Calculated properties

In the lab, Ag0.5Au0.5 (alloy, Fm-3m) shows a formation enthalpy of -0.95 kcal/mol (solid solution). r2SCAN meta-GGA gives AuAg intermetallic (P4/nmm) an enthalpy of formation of -0.04 eV per atom. r2SCAN meta-GGA predicts that ordered Na0.5Li0.5CuS (Imm2) has a conduction-band effective mass of 0.19 m_0. r2SCAN meta-GGA predicts that ordered Ga0.25Al0.75N (C2/m) has a min. optical phonon freq. at Γ (imag. as negative) of 199.9 cm-1, an orientation-averaged phonon thermal conductivity at room temperature of 26.33 W/mK and a mean κ_lat of the monoisotopic crystal at room temperature of 26.53 W/mK. HSE12 gives strontium mercury molybdenum oxide (Sr2HgMoO6) (I4/m) a calculated band-gap energy of 3.28 eV. r2SCAN meta-GGA predicts that Mn2OSe (I-42d) (remark: not the ground state) has a min. optical phonon freq. at Γ (imag. as negative) of 73.55 cm-1. DFT (PBEsol) predicts that Ti4Ta4CrMo intermetallic (P-1) has a mean atomic volume of 16.2 Å3/atom. HISS predicts that V3PdAu intermetallic (Fmm2) has a mean atomic volume of 14.1 Å3/atom. OFR2 predicts that BaSr2Ga (P4mm) has an electronic DOS in a window of about ±0.2 eV centered on the Fermi energy of 0.835 states/eV per atom and an average Fermi velocity of 3.001 10⁵ m/s. SCAN gives sodium gold titanium telluride (NaAu3TiTe4) (P-43m) a conduction-band effective mass of 0.19 m_0. DFT (PBEsol) gives ordered In0.2Al0.8P0.4Sb0.6 (R3m) (cell parameters taken from InAl4P2As3) an electronic DOS in a window of about ±0.2 eV centered on the Fermi energy of 0.101 states/eV per atom. HSE06 hybrid DFT gives β-BaZrF6 (remark: without LO-TO splitting) an ω_max(Γ) of 558 cm-1. DFT-LDA gives Mn2SnS4 (Cmmm) (+1.5% shear strain between [010] and [100]) a calculated band-gap energy of 0.00 eV. DFT (PBEsol) gives WZn intermetallic (P21/m) an e-ph coupling constant of 0.250 and an electron mean free path λ (300 K) of 11.41 nm. DFT-LDA predicts that ScGe2SbSe5 (P3m1) has an electronic DOS in a window of about ±0.2 eV centered on the Fermi energy of 0.239 states/eV per atom. HSE06 hybrid DFT gives MoP (P-6m2) (-2% biaxial strain in the (11-20) plane) a min. optical phonon freq. at Γ (imag. as negative) of 438.5 cm-1. PET-MAD-S 1.6 (machine-learned potential) gives In6BAs7 (R3m) (remark: without LO-TO splitting) an ω_max(Γ) of 616 cm-1. r2SCAN meta-GGA gives Rh2In3 (P-3m1) (at 8 GPa) a mean atomic volume of 18.2 Å3/atom. SevenNet-0 (machine-learned potential) predicts that CuNiSn4 (P4/mmm) (remark: without LO-TO splitting) has an ω_max(Γ) of 134 cm-1. SCAN gives ordered In0.25Ga0.75P0.75As0.25 (Amm2) (+1% strain applied along the [001] axis) a calculated minimum vertical band gap of 1.058 eV. r2SCAN meta-GGA predicts that Mg2SnO4 (P-3m1) has an enthalpy of formation of -2.28 eV per atom. HSE06 hybrid DFT predicts that ScNi2Al intermetallic (P63/mmc) has an electronic DOS in a window of about ±0.2 eV centered on the Fermi energy of 0.567 states/eV per atom. Measurements on Y2Si2O7 (phase not stated) find a refractive index of 1.731 (at 589 nm, least principal value). HSE06+BSE gives Y2Si2O7 (P21/m) a 589 nm refractive index with excitonic contributions included of 1.828. Measurements on AlN (P63mc) find a volume of 10.43 Å³/atom (diffraction). revTPSS predicts that aluminum nitride (AlN) has a mean atomic volume of 10.5 Å3/atom. Measurements on CsNO3 (P31) find a bulk modulus of 19.2 GPa. MACE-MPA-0 (machine-learned potential) predicts that CsNO3 (R3m) has a bulk modulus K of 15 GPa.